Relaxed structures from a DFT study of interstitial Ar in MgAl2O4 (Fd-3m)

They can include metastable forms and reference structures, such as a clean host or a free molecule. Learned potentials proposed many of the starting structures, and made any amorphous part.

A periodic cell (Al24ArMg12O48), relaxed in r2SCAN with forces of up to 0.17 eV/Å left:
85
Lattice="-8.0847 -4.0424 4.0424 -4.0424 4.0424 8.0847 -4.0424 8.0847 -4.0424" pbc="T T T"
Al -3.993 6.244 -1.984
O -5.966 6.291 -2.009
O -10.02 4.087 -0.171
O -6.075 8.065 -0.206
Al -2.075 2.138 -0.07
Al -8.129 4.132 -0.142
O -8.054 6.064 -0.085
Al -6.112 6.148 -0.149
O -4.222 6.314 -0.138
O -4.008 2.015 -0.01
O -6.236 4.244 -0.037
Mg -7.142 1.103 0.901
Mg -7.147 9.185 0.944
Mg -11.139 5.161 0.994
Al -8.137 6.177 1.704
O -3.982 0.218 1.796
O -2.18 1.994 1.807
O -8.044 4.306 1.787
O -6.254 6.052 1.753
Al -2.078 0.09 1.92
O -10.158 2.063 1.927
Al -4.098 2.126 1.886
Al -6.087 4.151 1.86
Al -10.124 0.127 1.992
O -6.019 2.228 1.997
O -4.177 4.016 1.993
O -8.207 -0.031 2.065
O -12.284 4.094 2.134
O -8.181 7.963 2.122
O -9.997 6.298 2.254
Mg -5.137 -0.889 2.865
Mg -9.096 3.201 3.004
Mg -5.215 7.115 3.025
O -9.865 9.208 3.385
O -5.951 4.063 3.72
O -4.2 2.209 3.81
O -8.195 -1.808 3.901
O -9.99 -0.028 3.905
Al -6.134 2.161 3.864
Al -4.087 4.118 3.913
Al -8.117 0.096 3.975
O -8.059 1.964 4.026
Al -12.289 4.122 4.038
O -6.161 0.232 4.124
O -10.321 4.227 4.14
Ar -7.749 5.841 4.141
O -12.192 6.037 4.14
Al -10.4 6.036 4.141
O -6.295 8.318 4.135
Al -8.302 8.515 4.089
O -7.865 10.302 4.255
O -9.622 7.444 4.739
Mg -11.172 1.097 4.925
Mg -11.049 9.093 4.915
O -6.336 2.47 5.621
Mg -6.462 4.444 5.606
O -7.947 0.228 5.912
O -12.226 4.161 5.904
O -4.106 4.214 5.889
Al -6.065 0.142 5.986
Al -8.148 2.136 5.991
O -10.069 2.168 6.11
Al -10.257 4.037 6.086
O -8.338 4.027 6.136
O -10.48 5.808 6.133
Al -12.281 6.089 6.08
O -5.965 6.266 6.137
O -12.306 8.025 6.068
O -7.896 8.447 6.062
O -14.162 6.262 6.168
Mg -9.193 7.149 6.776
Mg -9.174 -0.896 6.972
Mg -5.119 2.907 7.116
O -8.278 2.188 7.926
Al -10.158 2.061 8.037
O -10.094 3.929 7.979
Al -8.194 4.12 8.013
O -6.24 4.258 8.029
O -12.343 6.278 7.954
O -10.299 0.16 8.141
O -12.079 1.976 8.126
Al -14.166 6.207 8.118
O -10.299 1.949 9.941
Al -10.191 0.068 10.056
Al -12.167 2.112 10.053

A periodic cell (Al24ArMg12O48, charge +2), relaxed in r2SCAN with forces of up to 0.41 eV/Å left:
85
Lattice="-8.0847 -4.0424 4.0424 -4.0424 4.0424 8.0847 -4.0424 8.0847 -4.0424" pbc="T T T"
Al -4.014 6.199 -2.002
O -5.959 6.283 -2.003
O -10.035 4.06 -0.157
O -6.049 8.056 -0.186
Al -2.068 2.133 -0.057
Al -8.135 4.135 -0.109
O -8.048 6.076 -0.073
Al -6.102 6.157 -0.117
O -4.214 6.277 -0.149
O -3.996 2.003 0.019
O -6.242 4.266 0.008
Mg -7.138 1.1 0.934
Mg -7.125 9.195 0.945
Mg -11.15 5.165 0.981
Al -8.137 6.192 1.712
O -3.976 0.191 1.8
O -2.185 1.981 1.815
O -8.056 4.321 1.815
O -6.269 6.076 1.802
Al -2.075 0.096 1.936
O -10.188 2.021 1.901
Al -4.1 2.112 1.915
Al -6.112 4.151 1.922
Al -10.103 0.096 2.001
O -6.02 2.232 2.022
O -4.208 4.02 2.032
O -8.211 -0.026 2.081
O -12.284 4.057 2.095
O -9.998 6.332 2.209
O -8.215 8.021 2.193
Mg -5.147 -0.891 2.869
Mg -9.101 3.159 2.992
Mg -5.116 7.136 2.976
O -10.115 8.905 3.536
O -4.205 2.198 3.83
O -5.988 4.018 3.813
O -8.212 -1.81 3.896
O -10.018 -0.022 3.895
Al -6.121 2.13 3.89
Al -4.089 4.116 3.932
Al -8.138 0.093 3.972
Al -12.261 4.108 4.007
Al -10.425 6.047 4.009
O -6.179 0.213 4.078
O -8.023 1.986 4.069
O -10.316 4.239 4.075
O -12.194 6.051 4.099
O -6.191 8.295 4.119
Al -8.026 8.409 4.061
Ar -7.853 5.891 4.223
O -7.887 10.177 4.202
O -9.797 7.746 4.453
Mg -11.176 1.088 4.964
Mg -11.276 9.285 5.08
Mg -6.422 4.426 5.672
O -6.24 2.202 5.786
O -7.994 0.209 5.881
Al -6.115 0.158 5.886
O -12.119 4.237 5.888
O -4.116 4.212 5.899
O -10.316 5.976 5.903
Al -8.195 2.107 5.988
Al -10.194 4.098 6.02
Al -12.24 6.134 6.037
O -7.926 8.33 5.956
O -10.084 2.202 6.097
O -8.281 3.997 6.114
O -5.964 6.263 6.144
O -12.319 8.038 6.093
O -14.137 6.262 6.165
Mg -9.206 -0.887 6.967
Mg -9.155 7.17 6.965
Mg -5.044 2.959 7.154
O -8.318 2.224 7.91
O -10.095 4.007 7.911
O -12.276 6.284 7.923
Al -10.198 2.095 8.016
Al -8.197 4.136 8.012
O -6.239 4.234 8.011
O -10.306 0.173 8.146
O -12.085 1.979 8.134
Al -14.122 6.204 8.094
O -10.298 1.96 9.931
Al -10.199 0.072 10.052
Al -12.166 2.119 10.057

A periodic cell (Al24ArMg12O48, charge +4), relaxed in r2SCAN with forces of up to 0.71 eV/Å left:
85
Lattice="-8.0847 -4.0424 4.0424 -4.0424 4.0424 8.0847 -4.0424 8.0847 -4.0424" pbc="T T T"
Al -4.011 5.963 -1.997
Al -6.023 8.064 -2.001
O -5.932 6.146 -1.906
O -9.989 3.854 -0.093
O -4.15 6.097 -0.115
O -5.94 7.939 -0.105
Al -1.987 1.982 0.022
Al -8.071 3.967 0.002
O -7.991 5.931 0.026
Al -6.033 6.031 -0.01
O -3.909 1.862 0.119
O -6.169 4.127 0.078
Mg -7.058 0.942 0.968
Mg -11.07 4.981 1.049
Mg -7.069 9.057 1.012
O -3.919 -0.034 1.902
O -10.161 1.813 1.913
O -2.119 1.868 1.941
Al -6.028 4.019 1.947
O -7.967 4.129 1.892
O -6.176 5.929 1.887
Al -10.061 7.908 1.861
Al -4.012 1.983 2.003
Al -8.036 5.987 2.014
Al -10.018 -0.071 2.057
O -5.945 2.096 2.061
O -12.208 3.845 2.119
O -4.141 3.883 2.124
O -8.097 -0.165 2.176
O -9.98 6.137 2.206
O -8.195 7.889 2.204
Mg -9.053 2.945 2.986
Mg -4.964 6.961 3.003
Mg -5.158 -0.92 3.103
Al -6.089 2.071 3.872
O -4.186 2.091 3.93
O -5.94 3.96 3.852
O -8.104 -1.941 3.973
O -9.938 -0.166 3.962
Al -12.135 3.946 4.044
Al -4.007 4.001 4.042
O -8.216 6.152 3.966
Al -8.08 -0.029 4.05
Al -10.046 5.716 4.057
O -11.933 5.862 4.129
Al -7.762 7.975 4.058
O -6.148 0.219 4.19
O -7.976 1.875 4.175
O -10.2 3.954 4.154
O -5.992 8.098 4.171
O -7.855 9.858 4.181
Ar -10.291 8.15 4.447
Mg -11.119 0.933 5.021
Mg -7.016 5.025 5.087
O -6.203 2.574 5.745
Mg -11.795 9.732 5.697
O -12.014 4.091 5.936
O -10.169 5.834 5.926
O -7.894 8.088 5.94
O -7.861 0.114 5.993
Al -8.239 1.976 6.047
O -3.869 4.126 5.968
Al -10.165 3.943 6.087
Al -12.117 5.989 6.051
Al -14.132 7.983 6.063
O -10.05 2.052 6.177
O -8.211 3.896 6.153
O -14.013 6.093 6.179
O -5.882 6.122 6.208
O -12.246 7.904 6.195
O -5.781 1.561 6.6
Mg -9.043 -1.06 7.092
Mg -9.082 7.01 7.07
Mg -4.818 3.152 7.317
O -8.197 2.104 7.917
O -9.981 3.868 7.953
O -12.185 6.125 7.96
Al -10.106 1.956 8.076
Al -8.064 4.024 8.058
Al -14.048 5.992 8.097
O -10.192 0.041 8.197
O -11.968 1.858 8.236
O -6.156 4.14 8.225
O -10.052 1.851 9.993
Al -12.067 1.975 10.128

A periodic cell (Al24ArMg12O48, charge -2), relaxed in r2SCAN with forces of up to 0.23 eV/Å left:
85
Lattice="-8.0847 -4.0424 4.0424 -4.0424 4.0424 8.0847 -4.0424 8.0847 -4.0424" pbc="T T T"
Al -3.902 6.13 -1.992
O -5.753 6.204 -1.972
Al -6.005 8.066 -1.984
O -10.111 3.736 -0.216
O -7.58 5.932 -0.212
Al -5.847 6.011 -0.073
O -3.99 6.253 -0.092
O -5.872 7.949 -0.127
Al -2.017 2.018 0.021
Al -8.314 4.223 0.012
O -5.867 4.171 0.115
O -3.893 1.88 0.152
Mg -11.18 4.908 0.752
O -9.476 5.732 0.895
Mg -7.032 9.052 0.92
Mg -7.066 1.045 1.002
O -7.837 4.118 1.812
O -6.084 5.977 1.847
Al -7.957 6.078 1.802
O -10.117 1.944 1.949
Al -5.974 4.068 1.912
O -8.253 7.934 1.922
Al -10.079 0.019 2.045
O -3.902 0.09 1.998
O -2.082 1.915 1.951
Al -4.004 2.005 2.047
O -8.193 -0.111 2.126
O -5.907 2.155 2.082
O -4.062 3.922 2.17
O -12.117 4.008 2.182
Ar -10.838 6.447 2.601
Mg -9.112 3.223 2.995
Mg -5.107 7.009 3.115
Mg -5.072 -1.128 3.246
O -9.855 8.801 3.6
O -8.167 6.1 3.71
O -5.946 4.016 3.826
O -8.223 -1.867 3.939
O -4.168 2.145 3.937
Al -6.138 2.15 3.909
O -9.99 -0.11 3.951
Al -8.12 0.085 4.025
O -6.229 0.252 4.105
O -8.052 2.023 4.072
Al -4.06 4.037 4.066
Al -12.108 4.094 4.145
Al -8.236 8.106 4.178
O -6.235 8.135 4.19
O -7.865 10.034 4.235
O -10.184 4.259 4.323
O -12.246 5.907 4.426
Al -9.828 6.073 4.728
Mg -7.066 5.037 5.035
Mg -11.086 1.008 5.071
Mg -11.004 9.008 5.146
O -6.25 2.222 5.739
O -8.049 0.304 5.904
Al -5.963 0.441 5.923
O -4.002 4.103 5.99
Al -8.131 2.122 6.053
O -12.058 4.031 6.061
Al -14.211 7.969 6.067
O -7.853 8.287 6.077
O -8.245 3.98 6.245
Al -12.211 6.006 6.219
O -14.111 6.053 6.198
O -5.966 6.164 6.184
O -12.303 7.937 6.218
O -10.015 2.112 6.26
Al -10.204 3.939 6.266
O -10.346 5.728 6.446
Mg -9.022 7.062 7.033
Mg -9.082 -0.972 7.14
Mg -5.115 2.863 7.177
O -8.169 2.11 8.032
O -12.324 6.136 8.048
O -9.983 3.822 8.147
Al -14.153 5.977 8.099
O -10.237 0.081 8.247
Al -10.066 1.97 8.207
Al -8.075 4.007 8.187
O -6.134 4.15 8.24
O -12.011 1.886 8.251
O -10.239 1.842 10.083
Al -12.136 2.001 10.133

A periodic cell (Al24ArMg12O48, charge -4), relaxed in r2SCAN with forces of up to 0.23 eV/Å left:
85
Lattice="-8.0847 -4.0424 4.0424 -4.0424 4.0424 8.0847 -4.0424 8.0847 -4.0424" pbc="T T T"
Al -4.175 5.926 -2.173
O -4.302 7.767 -2.226
O -6.071 5.997 -2.116
O -4.293 6.025 -0.369
O -6.013 7.832 -0.356
Al -6.074 5.973 -0.204
Al -1.991 2.057 -0.011
O -10.026 4.053 0.039
O -7.864 5.926 -0.004
O -3.901 1.921 0.071
Al -8.099 4.088 0.07
O -6.176 4.09 0.08
Mg -6.638 9.249 0.836
Mg -7.04 1.002 0.883
Mg -11.131 5.203 1.236
O -9.674 6.456 1.638
O -5.955 5.947 1.667
Al -2.074 -0.117 1.878
O -3.929 0.127 1.866
O -2.124 1.946 1.853
Al -5.98 4.11 1.934
Al -7.876 6.235 1.871
O -7.881 8.159 1.903
Al -10.096 0.068 2.048
O -10.293 1.958 2.042
Al -3.994 2.055 1.977
O -5.885 2.208 2.039
O -7.919 4.283 1.977
O -8.16 -0.072 2.123
O -3.991 3.997 2.091
Mg -4.999 -0.998 3.097
Mg -9.199 3.182 3.077
Mg -5.309 6.923 3.245
Al -11.691 6.401 3.564
O -7.311 6.427 3.644
Al -12.129 3.929 3.694
O -9.666 8.314 3.655
Al -7.872 8.171 3.848
O -8.174 -1.845 3.935
Al -6.028 2.125 3.931
O -4.071 2.181 3.878
O -5.873 4.002 3.862
O -9.977 -0.028 3.986
Al -8.003 0.105 3.952
O -6.111 0.297 3.966
O -7.95 2.061 4.056
Al -4.005 4.055 4.097
O -7.887 10.017 4.129
Ar -9.481 5.66 4.242
O -6.045 8.394 4.281
O -10.563 3.381 4.548
O -12.559 5.369 4.735
Mg -11.154 8.753 4.848
Mg -11.119 1.377 4.931
Mg -7.02 5.086 5.029
O -7.845 0.254 5.75
O -6.114 2.069 5.797
Al -5.834 0.132 5.907
O -7.966 8.098 5.868
Al -8.002 2.074 6.031
O -3.949 4.163 6.038
O -8.253 3.94 6.146
O -5.935 6.219 6.197
Al -14.131 8.072 6.207
Al -10.299 3.944 6.291
O -12.261 7.931 6.309
O -9.894 1.823 6.374
Al -12.207 5.879 6.427
O -14.104 6.247 6.415
Mg -9.551 -0.329 6.546
O -10.389 5.777 6.545
O -12.036 4.033 6.694
Mg -5.029 2.969 7.114
Mg -9.102 7.055 7.054
O -8.062 2.12 7.964
O -9.883 3.772 8.133
Al -8.061 4.02 8.06
O -6.197 4.178 8.094
Al -10.018 1.947 8.223
O -10.239 0.072 8.338
O -12.004 1.868 8.299
Al -14.158 6.204 8.265
O -12.327 6.305 8.267
O -10.178 1.895 10.089
Al -12.097 2.024 10.159

A periodic cell (Al24ArMg12O48, charge -4, atomic moments summing to 0.8 μB), relaxed in r2SCAN with forces of up to 0.18 eV/Å left:
85
Lattice="-8.0847 -4.0424 4.0424 -4.0424 4.0424 8.0847 -4.0424 8.0847 -4.0424" pbc="T T T"
Al -4.108 6.008 -2.082
O -6.01 6.064 -2.085
O -4.31 5.984 -0.27
O -6.065 7.793 -0.256
Al -6.105 5.931 -0.203
O -3.915 1.898 0.041
Al -1.992 2.037 -0.023
O -6.2 4.053 0.039
O -7.893 5.906 -0.018
O -10.042 4.057 0.054
Al -8.124 4.08 0.063
Mg -6.696 9.287 0.833
Mg -7.011 1.039 0.88
Mg -11.133 5.244 1.256
O -6.007 5.902 1.657
O -9.665 6.45 1.681
O -2.157 1.918 1.841
O -3.925 0.122 1.868
Al -5.995 4.09 1.911
Al -7.878 6.24 1.875
O -7.897 8.184 1.909
Al -2.021 -0.055 1.958
Al -10.089 0.062 2.037
Al -4.003 2.053 1.955
O -5.884 2.203 2.025
O -7.927 4.259 1.951
O -8.15 -0.068 2.104
O -10.268 1.946 2.054
O -12.302 3.838 2.109
O -4 3.99 2.067
Mg -4.995 -1.003 3.069
Mg -9.168 3.173 3.057
Mg -5.33 6.915 3.198
Al -11.669 6.508 3.597
O -7.286 6.473 3.627
O -9.654 8.391 3.645
O -5.878 4.006 3.835
O -8.167 -1.848 3.924
Al -7.984 0.108 3.941
Al -6.02 2.126 3.923
O -4.082 2.19 3.859
Al -7.876 8.209 3.868
O -9.957 -0.054 3.98
O -6.09 0.288 3.959
O -7.923 2.058 4.026
Al -12.25 3.807 4.134
Al -4.014 4.068 4.063
O -7.881 10.091 4.204
Ar -9.358 5.608 4.343
O -6.017 8.41 4.258
O -10.493 3.376 4.484
O -12.67 5.49 4.631
Mg -11.072 1.309 4.933
Mg -11.091 8.797 4.9
Mg -7.016 5.089 5.008
O -7.804 0.295 5.728
O -6.095 2.09 5.78
Al -5.82 0.142 5.904
O -7.955 8.128 5.879
Al -7.978 2.076 6.022
O -3.966 4.171 6.016
O -12.131 3.859 6.249
O -8.225 3.916 6.177
O -5.929 6.217 6.184
Al -14.172 8.088 6.206
Al -10.288 3.876 6.252
Al -12.233 5.951 6.327
O -12.301 7.947 6.296
O -9.874 1.821 6.364
O -14.134 6.262 6.415
Mg -9.514 -0.373 6.524
O -10.464 5.669 6.601
Mg -9.139 7.004 6.988
Mg -5.026 2.957 7.11
O -8.066 2.109 7.985
O -9.934 3.739 8.108
Al -8.05 3.998 8.078
O -6.148 4.166 8.142
Al -10.01 1.922 8.215
O -12.339 6.28 8.213
O -10.254 0.074 8.324
O -12.015 1.893 8.269
Al -14.158 6.213 8.266
O -10.192 1.896 10.079
Al -12.102 2.033 10.14

A periodic cell (Al24ArMg12O48, charge -3, atomic moments summing to 0.4 μB), relaxed in r2SCAN with forces of up to 0.13 eV/Å left:
85
Lattice="-8.0847 -4.0424 4.0424 -4.0424 4.0424 8.0847 -4.0424 8.0847 -4.0424" pbc="T T T"
Al -4.101 6.009 -2.074
O -6.003 6.088 -2.075
Al -6.045 8.043 -2.067
O -4.32 5.977 -0.262
Al -6.109 5.937 -0.184
O -6.051 7.809 -0.229
Al -1.982 2.029 -0.018
O -10.03 4.03 0.03
O -7.896 5.895 -0.009
O -3.899 1.902 0.061
Al -8.113 4.058 0.061
O -6.196 4.054 0.062
Mg -6.725 9.272 0.847
Mg -7.014 1.033 0.925
Mg -11.138 5.229 1.191
O -6.016 5.898 1.682
O -9.686 6.434 1.675
O -3.914 0.124 1.878
O -2.133 1.92 1.863
Al -5.994 4.085 1.931
Al -7.891 6.213 1.89
O -7.918 8.162 1.94
Al -10.09 0.05 2.038
O -10.266 1.93 2.043
Al -3.997 2.037 1.972
O -5.875 2.203 2.046
O -7.938 4.239 1.96
O -8.155 -0.069 2.118
O -12.259 3.849 2.142
O -3.958 3.982 2.085
Mg -4.99 -1.004 3.072
Mg -9.146 3.121 3.058
Mg -5.328 6.912 3.202
Al -11.711 6.626 3.492
O -7.347 6.431 3.665
O -9.688 8.331 3.677
O -5.872 3.999 3.849
O -8.166 -1.849 3.914
Al -6.01 2.116 3.944
O -4.079 2.187 3.873
Al -7.894 8.181 3.9
O -9.952 -0.061 4.008
Al -7.979 0.092 3.957
O -6.091 0.276 3.982
O -7.916 2.038 4.06
Al -4.008 4.068 4.075
Al -12.26 3.795 4.15
Ar -9.55 5.656 4.188
O -7.892 10.076 4.202
O -6.032 8.383 4.253
O -10.495 3.374 4.456
O -12.534 5.523 4.574
Mg -11.071 1.335 4.916
Mg -11.112 8.862 4.909
Mg -7.015 5.081 5.022
O -7.837 0.27 5.766
O -6.096 2.073 5.81
Al -5.81 0.139 5.91
O -7.963 8.121 5.892
Al -7.981 2.082 6.032
O -3.942 4.171 6.009
O -8.236 3.945 6.149
O -12.134 3.884 6.232
Al -10.272 3.904 6.228
O -5.928 6.216 6.191
Al -14.141 8.078 6.181
Al -12.219 5.933 6.317
O -12.261 7.929 6.285
O -9.881 1.849 6.353
O -14.106 6.24 6.383
Mg -9.639 -0.31 6.454
O -10.437 5.713 6.524
Mg -9.121 7.011 7.027
Mg -5.013 2.978 7.109
O -8.073 2.146 7.972
O -9.94 3.779 8.091
Al -8.051 4.02 8.08
Al -10.016 1.953 8.207
O -6.138 4.171 8.153
Al -14.154 6.183 8.243
O -12.326 6.252 8.201
O -10.233 0.083 8.302
O -12.003 1.898 8.266
O -10.177 1.894 10.069
Al -12.094 2.034 10.136

A periodic cell (Al24ArMg12O48, charge +1, atomic moments summing to 0.9 μB), relaxed in r2SCAN:
85
Lattice="-8.0847 -4.0424 4.0424 -4.0424 4.0424 8.0847 -4.0424 8.0847 -4.0424" pbc="T T T"
Al -4 6.223 -1.992
O -5.965 6.285 -2.011
O -10.021 4.071 -0.164
O -6.063 8.056 -0.197
Al -2.075 2.136 -0.06
Al -8.129 4.131 -0.129
O -8.047 6.064 -0.075
Al -6.108 6.149 -0.137
O -4.219 6.29 -0.144
O -4.007 2.015 0.004
O -6.237 4.252 -0.015
Mg -7.14 1.099 0.926
Mg -7.135 9.186 0.944
Mg -11.147 5.154 0.982
Al -8.129 6.176 1.712
O -3.983 0.21 1.801
O -2.184 1.99 1.814
O -8.045 4.308 1.802
O -6.258 6.059 1.78
Al -2.08 0.092 1.928
O -10.168 2.037 1.914
Al -4.099 2.12 1.902
Al -6.097 4.15 1.893
Al -10.122 0.109 1.99
O -6.019 2.229 2.014
O -4.192 4.017 2.017
O -8.213 -0.03 2.075
O -12.287 4.074 2.115
O -9.998 6.297 2.227
O -8.197 7.98 2.151
Mg -5.136 -0.894 2.871
Mg -9.096 3.175 2.999
Mg -5.171 7.129 3.006
O -9.941 9.165 3.395
O -4.203 2.205 3.823
O -5.973 4.046 3.767
O -8.206 -1.807 3.902
O -10.007 -0.025 3.901
Al -6.125 2.147 3.88
Al -4.09 4.12 3.928
Al -8.129 0.095 3.976
Al -12.277 4.11 4.023
O -6.167 0.223 4.112
O -8.039 1.971 4.052
O -10.32 4.227 4.106
O -12.197 6.034 4.118
Al -10.415 6.037 4.067
O -6.263 8.307 4.121
Al -8.194 8.482 4.06
Ar -7.816 5.864 4.203
O -7.861 10.256 4.231
O -9.746 7.587 4.591
Mg -11.174 1.093 4.95
Mg -11.138 9.16 4.964
Mg -6.446 4.433 5.638
O -6.294 2.384 5.697
Al -6.088 0.108 5.942
O -7.959 0.218 5.911
O -12.169 4.195 5.899
O -4.11 4.216 5.899
Al -8.168 2.124 5.995
O -10.393 5.882 6.011
O -7.922 8.392 5.996
O -10.073 2.181 6.108
O -8.313 4.012 6.131
Al -10.225 4.062 6.053
Al -12.257 6.111 6.056
O -5.967 6.264 6.144
O -12.308 8.032 6.076
O -14.147 6.261 6.162
Mg -9.177 7.167 6.87
Mg -9.192 -0.893 6.974
Mg -5.079 2.945 7.147
O -8.297 2.205 7.925
O -10.097 3.967 7.947
O -12.302 6.274 7.934
Al -10.178 2.078 8.032
Al -8.198 4.13 8.016
O -6.242 4.251 8.025
O -10.304 0.167 8.147
O -12.083 1.98 8.133
Al -14.137 6.2 8.102
O -10.3 1.957 9.941
Al -10.19 0.071 10.055
Al -12.166 2.115 10.057

A periodic cell (Al24ArMg12O48, charge +3, atomic moments summing to 0.9 μB), relaxed in r2SCAN with forces of up to 0.25 eV/Å left:
85
Lattice="-8.0847 -4.0424 4.0424 -4.0424 4.0424 8.0847 -4.0424 8.0847 -4.0424" pbc="T T T"
Al -4.001 5.973 -1.999
Al -6.016 8.053 -2.004
O -5.933 6.146 -1.904
O -9.994 3.858 -0.084
O -4.149 6.101 -0.114
O -5.94 7.94 -0.102
Al -1.988 1.972 0.022
Al -8.077 3.969 0
O -7.997 5.937 0.036
Al -6.033 6.033 -0.015
O -3.908 1.854 0.119
O -6.17 4.128 0.089
Mg -7.064 0.94 0.97
Mg -11.077 4.978 1.046
Mg -7.062 9.06 1.009
Al -10.067 7.887 1.846
O -3.914 -0.036 1.894
O -10.156 1.814 1.929
O -2.116 1.861 1.934
O -7.971 4.133 1.897
O -6.175 5.934 1.885
Al -4.008 1.989 2.003
Al -6.021 4.026 1.961
Al -8.031 5.988 2.019
Al -10.023 -0.067 2.062
O -5.944 2.093 2.056
O -12.201 3.852 2.119
O -4.132 3.888 2.117
O -8.107 -0.168 2.176
O -9.987 6.133 2.208
O -8.204 7.895 2.201
Mg -9.054 2.947 2.993
Mg -4.962 6.965 3.005
Mg -5.145 -0.922 3.091
O -5.952 3.952 3.849
Al -6.088 2.075 3.859
O -4.184 2.083 3.926
O -8.103 -1.941 3.97
O -9.94 -0.17 3.965
Al -8.085 -0.03 4.048
Al -12.138 3.95 4.044
Al -4.01 3.998 4.032
O -8.216 6.154 3.97
Al -10.056 5.727 4.069
O -11.94 5.866 4.128
Al -7.765 7.985 4.066
O -6.143 0.208 4.184
O -7.967 1.869 4.166
O -10.201 3.97 4.154
O -6 8.096 4.172
O -7.857 9.861 4.183
Ar -10.289 8.154 4.439
Mg -11.122 0.935 5.019
Mg -7.022 5.01 5.09
Mg -11.784 9.72 5.685
O -6.167 2.543 5.754
O -12.006 4.091 5.939
O -10.184 5.848 5.936
O -7.899 8.088 5.946
O -7.862 0.116 5.987
Al -8.248 1.991 6.038
O -3.861 4.124 5.969
O -8.223 3.886 6.141
Al -10.145 3.96 6.101
Al -12.113 5.998 6.057
Al -14.123 7.985 6.066
O -10.052 2.056 6.175
O -14.014 6.093 6.184
O -5.884 6.12 6.207
O -12.246 7.911 6.198
O -5.78 1.554 6.588
Mg -9.051 -1.062 7.089
Mg -9.083 7.008 7.077
Mg -4.806 3.151 7.316
O -8.189 2.101 7.91
O -9.987 3.867 7.968
Al -8.07 4.016 8.047
O -12.194 6.126 7.971
Al -10.107 1.957 8.076
Al -14.057 6.003 8.112
O -10.191 0.044 8.193
O -11.968 1.854 8.234
O -6.149 4.131 8.219
O -10.05 1.854 9.99
Al -12.07 1.971 10.126

A periodic cell (Al24ArMg12O48, charge +4), relaxed in r2SCAN with forces of up to 0.48 eV/Å left:
85
Lattice="-8.0847 -4.0424 4.0424 -4.0424 4.0424 8.0847 -4.0424 8.0847 -4.0424" pbc="T T T"
Al -4.036 6.062 -2.003
Al -6.104 7.986 -1.95
O -5.935 6.16 -1.903
Al -2.034 2.07 -0.211
O -4.108 6.175 -0.114
O -5.939 7.856 -0.06
O -9.952 3.923 -0.03
Al -8.052 4.059 0.039
Al -6.036 6.032 0.037
O -3.864 2.02 0.132
O -7.987 5.964 0.145
O -6.16 4.156 0.167
Mg -11.052 4.953 0.978
Mg -7.135 1.119 1.067
Mg -6.88 8.886 1.241
O -3.95 0.214 1.943
O -10.218 1.934 1.918
Al -4.197 2.089 1.917
O -7.999 4.189 1.948
Al -6.12 4.112 2.042
O -6.178 5.977 1.968
Al -8.12 6.092 2.033
O -10.184 6.244 2.141
O -8.256 7.985 2.133
O -8.185 -0.099 2.157
O -5.982 2.195 2.214
O -4.154 3.978 2.204
O -12.287 4.083 2.179
O -2.228 1.928 2.301
Mg -9.175 3.106 3.037
Mg -5.032 -0.946 3.09
Mg -5.027 7.105 3.051
O -2.53 2.054 3.745
O -10.015 -0.118 3.934
O -8.256 6.22 3.905
O -10.025 8.045 3.927
Al -8.128 0.078 4.05
O -3.967 2.26 3.953
O -6.009 3.933 3.981
O -8.235 -1.88 4.087
O -6.2 0.214 4.139
Al -6.311 2.071 4.06
Al -12.119 4.034 4.106
Al -4.26 4.211 4.065
Al -10.126 6.129 4.083
Al -8.124 8.128 4.054
O -6.183 8.224 4.124
O -8.102 1.975 4.172
O -10.23 4.218 4.181
O -12.048 5.975 4.193
O -7.975 10.057 4.171
Mg -7.157 5.131 5.024
Mg -11.075 1.068 5.091
Mg -11.132 9.137 5.064
O -7.973 0.213 5.932
O -6.185 2.017 5.927
O -3.842 4.197 5.897
O -7.958 8.201 5.942
O -12.029 4.206 5.993
O -10.228 6.04 5.96
Al -6.064 0.107 6.07
Al -8.117 2.125 6.103
Al -10.108 4.166 6.062
Al -12.127 6.12 6.082
O -5.889 6.176 6.085
O -8.189 4.036 6.21
O -14.052 6.256 6.206
O -12.254 8.04 6.214
O -10.01 2.263 6.257
Al -14.119 8.128 6.299
Mg -8.319 -1.613 6.423
Mg -5.051 3.091 7.093
Mg -9.105 7.14 7.065
Ar -9.662 0.128 7.899
O -8.18 2.295 8.03
O -9.971 4.165 8.024
O -12.241 6.214 7.985
Al -10.087 2.403 8.144
Al -8.046 4.15 8.093
Al -14.137 6.064 8.115
O -11.92 1.947 8.196
O -6.137 4.297 8.284
O -10.187 1.937 9.995
Al -12.082 2.086 10.115
Al -14.157 4.093 10.075
